In experiments on V (Im-3m), the volume is 13.88 Å³/atom (diffraction). Calculations on body-centered cubic V with rSCAN yield a volume per atom of 13.3 Å³/atom.
Calculations on LaTiFe4Si4 [C2/m] with DFT (PBEsol) (remark: doubtful: it includes the strain energy of another functional's geometry) yield a formation energy of -0.53 eV atom⁻¹.
With DFT (PBE), we obtain for VTa3Si4 [Pmmm] an electronic DOS in a window of about ±0.2 eV centered on the Fermi energy of 0.449 states/eV per atom.
Calculations on Fe5Ni3 [Cmmm] ((100) biaxial strain, ε∥ = +2.4%, ε⊥ = 0) with DFT (LDA) (remark: doubtful) yield an electronic DOS in a window of about ±0.2 eV centered on the Fermi energy of 1.289 states/eV per atom, a spin polarization around the Fermi energy of 18.04 %, a largest on-site spin moment of 2.003 Bohr magnetons, an E_strained − E_unstrained of 19.32 meV atom⁻¹ and a mean in-plane stress σ∥ (positive = tensile) of 12.56 GPa.
With DFT (PBEsol), we obtain for Li2TaNbO6 [R3] (-1% biaxial strain parallel to (0001)) a theoretical energy gap of 3.47 eV.
With DFT (PBE), we obtain for Mn2CuSi4 [Cmcm] a formation energy of -0.14 eV atom⁻¹.
Calculations on ordered AlAs0.5Sb0.5 [R3m] (uniaxial [0001] strain of -1.5%) with MACE-MPA-0 (machine-learned potential) (remark: without LO-TO splitting) yield an ω_max(Γ) of 337 cm^-1.
As measured, AlNi (Pm-3m) has a bulk modulus of 166 GPa. With EAM (force field), we obtain for B2 AlNi [Pm-3m] a bulk modulus K of 100 GPa.
Calculations on rock-salt NaF (uniaxial [110] strain of +2%) with DFT (PBE) yield an E_strained − E_unstrained of 0.968 meV atom⁻¹ and a stress along the uniaxial loading direction (positive for tension) of 1.358 GPa.
Calculations on K4Cd2CS2 [P4/mmm] (at 2 GPa) with PET-OMat-S (machine-learned potential) yield a volume per atom of 25.7 Å³/atom.
With DFT (PBEsol), we obtain for ScGa3N4 [Pm-3m] (+0.5% biaxial strain in the (110) plane) (remark: without LO-TO splitting) an ω_max(Γ) of 575 cm^-1.
With PBE+U, we obtain for TlNiHf2F11 [P-1] a formation energy of -3.51 eV atom⁻¹.